Calculated properties

Within PBE0, AlCl3 (C2/m) is found to have a formation energy per atom of -1.67 eV/atom. In the lab, it shows a formation enthalpy of -704 kJ/mol, or -1.82 eV/atom (monoclinic, 298.15 K).

Within rVV10, monoclinic KClO3 (P21/m) is found to have an average volume per atom of 16.8 A^3/atom. Measurements on it find a volume of 17.05 Å³/atom (diffraction).

LaCuOS (P4/nmm) was studied in revPBE+D3, where its cell length a equals 3.942 Å and its unit-cell parameter c equals 8.325 Å. In the lab, it shows a = 3.994, c = 8.521 Å.

IrS2 (Pnma) was studied in RPBE, where its theoretical minimum direct band gap equals 0.60 eV. When it is measured, the optical gap is 0.9 eV (298 K).

defect chalcopyrite HgGa2S4 (I-4) was studied in revTPSS, where its average volume per atom equals 22.9 A^3/atom. As measured, it has a volume of 22.21 Å³/atom (diffraction).

Within r2SCAN+rVV10, Cr2O3 (R-3c) is found to have a m_spin(Cr) of 2.34 μB. In experiments on it, the ordered moment is 2.8 μB (corundum, for Cr, neutron diffraction).

Within DFT (PBEsol), rocksalt EuTe is found to have an average volume per atom of 32.6 A^3/atom. In experiments on it, the volume is 35.68 Å³/atom (diffraction).

Within optB88-vdW, Na2ZnSn2S6 (Fdd2) is found to have an average volume per atom of 25.6 A^3/atom. Measurements on it find a volume of 25.28 Å³/atom (293 K, diffraction).

zincblende BSb was studied in RPBE, where its average volume per atom equals 18.7 A^3/atom.

Mn3Ta2O8 (I41/a) was studied in r2SCAN0, where its average volume per atom equals 11.8 A^3/atom. Experimentally, Mn3Ta2O8 (I41/a) has a volume of 11.81 Å³/atom (100 K, diffraction).

Within HSE06 with spin-orbit coupling, CsPbI2Br (Pnma) (on the r2SCAN+rVV10 structure) is found to have a theoretical band-gap energy of 1.29 eV.

Within DFT (LDA), Ag8SiS6 (Pna21) (remark: it relaxed far from the starting structure) is found to have an average volume per atom of 18.1 A^3/atom. Experiment gives Ag8SiS6 (Pna21) a volume of 19.59 Å³/atom (diffraction).

Within PBE+D3, YAG (Y3Al5O12) (remark: the highest polar mode's) is found to have a TO(Γ) frequency of 774 cm-1.

matlockite-type BaClF was studied in hybrid DFT (HSE06), where its polycrystalline shear modulus G equals 19.4 GPa, its E (polycrystalline average) equals 50.6 GPa, its Poisson coefficient ν in the isotropic approximation equals 0.305, its stiffness matrix element C11 equals 72.3 GPa, its stiffness matrix element C12 equals 23.4 GPa and its stiffness matrix element C13 equals 34.3 GPa. When it is measured, the C11 is 71.9 GPa (sound velocities), the C12 is 28.2 GPa (sound velocities) and the C13 is 31.9 GPa (sound velocities).

KYbSiS4 (P21) was studied in revTPSS, where its average volume per atom equals 25.0 A^3/atom. Experiment gives it a volume of 24.10 Å³/atom (298 K, diffraction).

Within optB86b-vdW, rock-salt BaO (Fm-3m) is found to have a bulk modulus B0 of 76 GPa. In experiments on it, the bulk modulus is 75.4 GPa.